Computed values

According to r2SCAN+rVV10, AgInSe₃Zn (space group Cm, monoclinic) has a ΔEf of -0.59 eV atom⁻¹.

According to r2SCANh, Ruddlesden-Popper Ca₃O₇Ti₂ has a calculated direct band gap of 3.81 eV, a ρ_calc of 3.84 g/cm^3 and an E_hull (compound itself excluded from the hull) of 10 meV/atom. Experiment gives Ca3O7Ti2 (Cmc21) a band gap of 3.94 eV (single crystal, 300 K, optical absorption) and a density of 3.75 g/cm³ (annealed at 1200 C).

At the HSE06 hybrid DFT level, O₂₄P₆Sn₃W (space group R3, rhombohedral) shows a calculated direct band gap of 4.22 eV and a calculated band gap including spin-orbit coupling of 4.08 eV.

At the HSE06 hybrid DFT level, CdCsNdTe₃ (space group Cmcm, orthorhombic) (remark: 4f levels left out) shows a calculated bandgap of 2.23 eV.

According to r2SCAN meta-GGA, ErI₆Li₃ (space group C2, monoclinic) has an optical permittivity ε_opt of 3.98.

At the r2SCAN+rVV10 level, BaSbTe₃ (space group P2₁2₁2₁, orthorhombic) shows a cell volume per atom of 35.5 Å^3/atom. Measurements on BaSbTe3 (P212121) find a volume of 35.51 Å³/atom (diffraction).

At the r2SCAN+rVV10 level, Ni5SbTe2 (space group I4/mmm) shows a shear elastic modulus of 32 GPa and an E of 79 GPa.

According to HSE06+D3, ZnInAsS (space group R3m) has a ΔEf of -0.52 eV atom⁻¹.

At the HSE06 hybrid DFT level, orthorhombic LaScO3 (space group Pnma) shows a phonon thermal conductivity in the direction of highest conductivity at 300 K from HSE06 Boltzmann transport calculations of 5.40 W/(m K).

According to BSE on r2SCAN, O₇Sc₂Ti₂ (space group C2/c, monoclinic) (element: O, site: O5) has a Bethe-Salpeter exciton binding energy Eb of the first O 1s absorption peak of 1.4 eV and an O K-edge XLD of 2.30 Mb.

At the r2SCAN meta-GGA level, a (112̄6) slab of As₂Ga₂O₇Sr (space group R32, rhombohedral) (remark: perhaps lowered by a distortion) shows a surface energy γ of 0.82 J/m2.

According to HSE06 hybrid DFT, Zr3Al2O (space group P4/mbm) has a calculated bandgap of 0.00 eV.

At the r2SCAN meta-GGA level, CTi₂Zn (space group P6₃/mmc, hexagonal) shows a ΔEf of -0.62 eV atom⁻¹.

According to r2SCAN meta-GGA, LiFeP (space group P4/nmm) has a total magnetic moment per atom of 0.00 Bohr magnetons per atom.

According to DFT (PBEsol), the (01-15) surface of Ti3N2 (space group R-3c) has a surface energy γ of 2.77 J/m2.

At the r2SCAN meta-GGA level, Be₃Pd₂Rh (space group P3̄m1, trigonal) shows a cell volume per atom of 10.9 Å^3/atom.